{"compound": "ferroelectric CsH2PO4", "system": "-1.6% equibiaxial strain in (001)", "method": "PET-OMat-S (machine-learned potential)", "mean atomic volume [Å^3/atom]": 15, "expt.": "unstrained CsH2PO4 (P21): volume 14.64 Å³/atom (diffraction)"}
{"compound": "monoclinic Ni3Cu3Sn2", "space_group": "Pm", "system": "-2% uniaxial deformation along [100]", "method": "GGA-PBE", "mean atomic volume [Å^3/atom]": 14}
{"compound": "orthorhombic TeSe3", "space_group": "Cmmm", "method": "GGA-PBEsol", "mean atomic volume [Å^3/atom]": 24}
{"compound": "orthorhombic NbAlB4", "space_group": "Pmmm", "method": "PET-OMat-S (machine-learned potential)", "mean atomic volume [Å^3/atom]": 9}